Simulation summary

In experiments on Ba2 S3 Zn1 (Pnma), the band gap is 3.18 eV (powder, optical absorption spectrum). Ba2 S3 Zn1 (No. 62) was studied in GW (G0W0@r2SCAN), where its calculated widest gap near the Fermi level equals 3.177 eV and its calculated gap between filled and empty levels equals 3.177 eV.
Cd_{In} (site 5 of 5) in As3 Ga2 In5 P4 (No. 8) (1-in-10 replacement) was studied in HSE06, where its calculated widest gap near the Fermi level equals 0.931 eV and its calculated gap between filled and empty levels equals 0.000 eV.
Experimentally, undoped In2S3 (β, I41/amd) has a band gap of 2.0 eV (direct). Ga substituting for In in In2S3 (R-3c) (1 in 12) was studied in EV93, where its calculated widest gap near the Fermi level equals 0.971 eV and its calculated gap between filled and empty levels equals 0.971 eV.
In the lab, AlAs (F-43m) shows a band gap of 2.16 eV (cubic, indirect). Within HSEsol, zinc-blende AlAs (F-43m) is found to have a calculated widest gap near the Fermi level of 2.092 eV and a calculated gap between filled and empty levels of 2.092 eV.
Be_{B} (5-fold site) in magnesium tetraboride (No. 62) (1-in-32 replacement) was studied in HSE06, where its calculated widest gap near the Fermi level equals 0.383 eV and its calculated gap between filled and empty levels equals 0.000 eV.
Within HSE06, P_{S} (site 1 of 2) in a sheet of Pt3 S4 Se1 Te1 (1-in-16 replacement) is found to have a calculated widest gap near the Fermi level of 1.375 eV and a calculated gap between filled and empty levels of 0.000 eV.
Within HSE06, Pb_{Mg} in magnesium sesquicarbide (No. 58) (1-in-16 replacement) is found to have a calculated widest gap near the Fermi level of 2.093 eV and a calculated gap between filled and empty levels of 2.093 eV.
P_{Te} in Cd1 Cu2 Ge1 Se3 Te1 (No. 8) (1-in-4 replacement) was studied in HSE06, where its calculated widest gap near the Fermi level equals 0.760 eV and its calculated gap between filled and empty levels equals 0.000 eV.
Within HSE06+D3(BJ), Cu_{Zn} in Mg2 O4 Sn1 Zn1 (No. 25) (1-in-4 replacement) (remark: doubtful) is found to have a calculated widest gap near the Fermi level of 0.679 eV.
Within revTPSS, Al2 Ga1 O6 Sc1 (No. 146) is found to have a calculated widest gap near the Fermi level of 4.814 eV and a calculated gap between filled and empty levels of 4.814 eV.
Ca1 Cu3 O12 Sn4 (No. 204) was studied in LDA (remark: doubtful: the run may have ended in a false, metastable or unconverged electronic or spin state), where its calculated widest gap near the Fermi level equals 1.049 eV and its calculated gap between filled and empty levels equals 0.000 eV.
Within r2SCAN+rVV10, ordered Hf0.5Ti0.5S2 (No. 11) is found to have a calculated widest gap near the Fermi level of 0.572 eV and a calculated gap between filled and empty levels of 0.572 eV.
Within HSE06, neutral V_{Sc} (site 2 of 2) in Al1 N6 Sc4 Y1 (No. 10) (24 atoms/cell) (remark: doubtful: the moment doesn't fit the electron count, so bands are partly filled on this k-mesh) is found to have a calculated widest gap near the Fermi level of 0.405 eV, a calculated gap between filled and empty levels of 0.000 eV, a net spin moment of the cell of 2.25 μB and a largest spin moment on one atom of 0.538 μB.
As measured, Mg0.5Zn0.5O (alloy) has a band gap of 4.5 eV (film). Se substituting for O (next to 4 Mg and 2 Zn) in MgZnO2 (P2/m) (1 in 16) was studied in r2SCAN, where its calculated widest gap near the Fermi level equals 1.877 eV and its calculated gap between filled and empty levels equals 1.877 eV.
Within WC, BaLa2S4 (Cmcm) is found to have a calculated widest gap near the Fermi level of 1.460 eV and a calculated gap between filled and empty levels of 1.460 eV.
I6 In1 Na2 Y1 (No. 146) was studied in HSE03, where its calculated widest gap near the Fermi level equals 3.213 eV and its calculated gap between filled and empty levels equals 3.213 eV.
Hf_{Cd} in cadmium indate (No. 141) (1-in-4 replacement) was studied in PBEsol, where its calculated widest gap near the Fermi level equals 0.861 eV and its calculated gap between filled and empty levels equals 0.000 eV.
Within HISS, Cl2 I2 K2 Mg1 (No. 139) is found to have a calculated widest gap near the Fermi level of 5.274 eV and a calculated gap between filled and empty levels of 5.274 eV.
Within evGW0@r2SCAN, O1-NiO2 (P-3m1) is found to have a calculated widest gap near the Fermi level of 2.410 eV and a calculated gap between filled and empty levels of 2.410 eV.
Yb_{Lu} in Bi2 I1 Lu1 O4 (No. 123) (1-in-4 replacement) was studied in r2SCAN (remark: 4f levels left out), where its calculated widest gap near the Fermi level equals 1.993 eV and its calculated gap between filled and empty levels equals 0.000 eV.
Within HSE06, Se_{S} in Rb1 S1 Tl1 (No. 156) (1-in-9 replacement) is found to have a calculated widest gap near the Fermi level of 2.131 eV and a calculated gap between filled and empty levels of 2.131 eV.
Cd1 Mg1 O7 Zn5 (No. 160) was studied in HSE06, where its calculated widest gap near the Fermi level equals 1.996 eV and its calculated gap between filled and empty levels equals 1.996 eV.
Within PBEsol, Ge_{As} in As2 Ba1 O8 Zr1 (No. 12) (1-in-8 replacement) is found to have a calculated widest gap near the Fermi level of 3.512 eV and a calculated gap between filled and empty levels of 0.310 eV.
Within TASK, Cd substituting for Sc in a sheet of Sc2Se3 (1 in 14) is found to have a calculated widest gap near the Fermi level of 2.300 eV and a calculated gap between filled and empty levels of 0.000 eV.